{"compound": "Rb5CoTeO2", "space_group": "P4/mmm, tetragonal", "system": "neutral missing Rb atom (v_Rb) (13-fold site), 36-atom supercell", "method": "DFT (r2SCAN)", "total magnetization of the cell [Bohr magnetons]": 9, "largest atomic spin magnetic moment [Bohr magnetons]": 1.980}
{"compound": "CoNiCu6Al4", "space_group": "C2/m", "method": "DFT (PBEsol)", "N(E) within ~0.4 eV of EF [states/eV per atom]": 0.585, "spin polarisation near the Fermi level [%]": -34.29, "largest atomic spin magnetic moment [Bohr magnetons]": 1.579, "mixing energy relative to NiCu3Al2 and CoCu3Al2 in the P-3m1 structure [meV per atom]": 5.289}
{"compound": "Y3Cu9Al2", "space_group": "C2/m, monoclinic", "system": "neutral antisite Al on the Cu sublattice (Al_Cu) (10-fold site), pure-element reservoirs, 28-atom supercell", "method": "DFT (r2SCAN)", "ΔEf [eV]": -0.51}
{"compound": "alpha-lead monoxide", "system": "As incorporated on the Pb sublattice (As_Pb), 1/16 substitution", "method": "r²SCAN+rVV10", "c-axis length [Å]": 4.893, "⟨dNN⟩ (dopant site, 4-fold coordination) [Å]": 2.039, "volumetric strain based on volume per atom [%]": -2.877}
{"compound": "Hf2BN", "space_group": "Cmcm, orthorhombic", "method": "mBEEF", "theoretical energy gap [eV]": 0.00}
{"compound": "Hf4AuC2P", "space_group": "P-6m2, hexagonal", "method": "DFT (r2SCAN)", "volume per atom [Å3/atom]": 15.8}
{"compound": "V2W5Mo5", "space_group": "C2/m, monoclinic", "system": "neutral missing vanadium atom (Va_V), 36-atom supercell", "method": "DFT (PBEsol)", "N(E) within ~0.4 eV of EF [states/eV per atom]": 0.556}
{"compound": "Ti2TaGe", "space_group": "P4/mmm", "system": "Pb substituting for Ge, 1 in 8", "method": "hybrid DFT (HSE06)", "N(E) within ~0.4 eV of EF [states/eV per atom]": 0.557}
{"compound": "Al5Si (10-10) surface", "space_group": "P-62m, hexagonal", "system": "4.2-Å-thick slab", "method": "DFT-LDA", "remark": "doubtful", "N(E) within ~0.2 eV of EF [states/eV per atom]": 0.497}
{"compound": "SbSe2", "space_group": "R-3m, rhombohedral", "system": "two-dimensional (2D) nanosheet, 4-layer-thick film", "method": "PBEsol+D3(BJ)", "N(E) within ~0.2 eV of EF [states/eV per atom]": 0.634}
{"compound": "SrAc2S2H4", "space_group": "I4/mmm, tetragonal", "method": "PET-MAD-S 1.6+D3(BJ) (machine-learned potential)", "C44 [GPa]": 38.93, "Poisson's ratio νH in the Hill approximation": 0.209, "speed of sound (longitudinal, polycrystalline) [km/s]": 4.425, "S-wave velocity of the polycrystalline material [km/s]": 2.684, "θD from elastic constants [K]": 332.1}
{"compound": "RbBrF6", "space_group": "R-3m", "method": "hybrid DFT (HSE06)", "remark": "doubtful: the result may have an error that comes from the set-up or the analysis", "electron effective mass [m₀]": 4.75}
{"compound": "BaMgAuAg", "space_group": "R3m, rhombohedral", "method": "DFT (PBEsol)", "remark": "without LO-TO splitting", "top zone-centre optical mode [1/cm]": 250}
{"compound": "TiPt2Zn2", "space_group": "C2/m", "method": "SevenNet-l3i5 (machine-learned potential)", "ΔHf [eV/atom]": -0.67}
{"compound": "Rb4STe", "space_group": "R-3m, rhombohedral", "method": "DFT (r2SCAN)", "unit-cell parameter a [Å]": 5.778, "c-axis length [Å]": 28.30, "density [g/cm^3]": 3.054, "average nearest-neighbor distance [Å]": 3.433, "average bond length from S to its 8 closest atoms [Å]": 3.447}
{"compound": "VMo5Ge2", "space_group": "P-4m2", "system": "neutral Ge-on-Mo antisite (next to 2 V), 32-atom cell", "method": "optB88-vdW", "N(E) within ~0.4 eV of EF [states/eV per atom]": 0.585}
{"compound": "HfNb2IrO8", "space_group": "Cmmm", "method": "hybrid DFT (HSE06)", "theoretical energy gap [eV]": 0.00}
{"compound": "Cu4CdHgSn2Te8", "space_group": "Amm2, orthorhombic", "method": "DFT-LDA", "remark": "doubtful: it includes the strain energy of another functional's geometry", "mixing energy relative to Cu2CdSnTe4 and Cu2HgSnTe4 in the I-42m structure [meV per atom]": -0.064}
{"compound": "A15 Nb3Pt", "system": "Be incorporated on the Pt sublattice (Be_Pt), 1/8 substitution", "method": "DFT (r2SCAN)", "energy of substitution [eV]": 1.52}
{"compound": "YFeF6 (001) surface", "space_group": "Fm-3m, cubic", "system": "4.1-Å-thick slab", "method": "DFT (r2SCAN)", "EA [eV]": 5.14}
{"compound": "NpPd2Ge2 (100) surface", "space_group": "I4/mmm, tetragonal", "system": "4.1-Å-thick slab", "method": "DFT-LDA", "surface energy σ [J m-2]": 1.54}
{"compound": "In2Ga2AlSb5 (100) surface", "space_group": "I-4m2, tetragonal", "system": "4.4-Å-thick slab", "method": "hybrid DFT (HSE06)", "ionization potential (IP) [eV]": 5.20}
{"compound": "TiRh5As", "space_group": "P4/mmm, tetragonal", "system": "Ir incorporated on the Rh sublattice (Ir_Rh) (11-fold site), 1/20 substitution", "method": "HISS", "N(E) within ~0.4 eV of EF [states/eV per atom]": 0.445}
{"compound": "NiAg7Al8", "space_group": "Pm-3m", "method": "DFT (PBEsol)", "remark": "doubtful: the cell is unstable against strain in DFT", "C11 [GPa]": 53.21, "C12 [GPa]": 127.7, "C44 [GPa]": 17.81}
{"compound": "PdAg (11-20) surface", "space_group": "P-6m2, hexagonal", "system": "5.6-Å-thick slab", "method": "BLYP", "work function φ [eV]": 4.47}
{"compound": "SrAsO3", "space_group": "C2/m, monoclinic", "method": "hybrid DFT (HSE06)", "ΔHf [eV/atom]": -1.93}
{"compound": "gamma-tungstic oxide", "system": "Ti incorporated on the W sublattice (Ti_W) (site 2 of 2), 1/8 substitution", "method": "DFT (PBEsol)", "remark": "doubtful: the moment doesn't fit the electron count, so bands are partly filled on this k-mesh", "total magnetization of the cell [Bohr magnetons]": 1.343, "largest atomic spin magnetic moment [Bohr magnetons]": 0.205}
{"compound": "Ba2HoTaO6", "space_group": "Fm-3m", "system": "(110) surface, 5.9 Å film", "method": "DFT (r2SCAN)", "largest atomic spin magnetic moment [Bohr magnetons]": 3.884}
{"compound": "α-copper indium diselenide", "method": "HSE12s", "theoretical largest Eg near the Fermi energy [eV]": 1.097, "theoretical energy gap between occupied and unoccupied states [eV]": 1.097, "experiment": "band gap = 1.04 eV (chalcopyrite, single crystal, 300 K, spectroscopic ellipsometry)"}
{"compound": "In6P2As3Sb", "space_group": "P3m1, trigonal", "system": "neutral missing In atom (v_In) (site 2 of 6), pure-element reservoirs, 36-atom supercell", "method": "r²SCAN+SOC", "remark": "doubtful: it includes the strain energy of another functional's geometry", "ΔEf [eV]": 1.94}
{"compound": "HfPdSi", "space_group": "P21/m", "method": "MACE-MPA-0 (machine-learned potential)", "lowest zone-centre optic mode frequency (negative when imaginary) [1/cm]": 73.26}
{"compound": "Y8C2SeS3", "space_group": "C2/m, monoclinic", "method": "PET-OMAD-S (machine-learned potential)", "S-wave velocity of the polycrystalline material [km/s]": 3.013, "θD from elastic constants [K]": 352.7}